## tetragonal Ga$_2$PSb in P$\bar{4}$m2, on the lattice of Ga2AsSb
DFT (PBEsol) results
remark: without LO-TO splitting
maximum zone-center phonon frequency (no LO-TO splitting): 298 cm⁻¹

## rhombohedral SnSi$_4$CGe$_4$ in R3m
PET-MAD-S 1.6 (machine-learned potential) results
bulk elastic modulus: 81 GPa

## orthorhombic germanium monosulfide in Pnma, on the lattice of GeSe
rVV10 results
bulk elastic modulus: 12 GPa
lab value: unstrained GeS (alpha-SnS type, Pnma): bulk modulus = 40.7 GPa

## tetragonal In$_2$PAs in P$\bar{4}$m2
DFT (PBEsol) results
average volume per atom: 26.6 Å3/atom

## tetragonal Zr$_4$CAs$_4$ in I4/mmm
PET-OMAD-S (machine-learned potential) results
formation enthalpy: -0.39 eV per atom

## MgSnO3 in I4/mcm
DFT (PBE) results
formation enthalpy: -1.74 eV per atom

## tetragonal Ti$_5$C$_2$N$_3$ in I4/mmm, +1% biaxial strain in the (110) plane
DFT (PBEsol) results
a: 3.005 Å
cell parameter along the c axis: 21.41 Å
mass density: 5.245 g cm⁻³
average nearest-neighbor distance: 2.110 Å
minimum distance from C to its nearest neighbors: 2.110 Å
d$_{max}$ from C to its first coordination shell: 2.148 Å

## rhombohedral zinc germanium nitride in R3m
RPBE results
average volume per atom: 12.4 Å3/atom
lab value: ZnGeN2 (Pna21): volume = 11.40 Å³/atom (diffraction)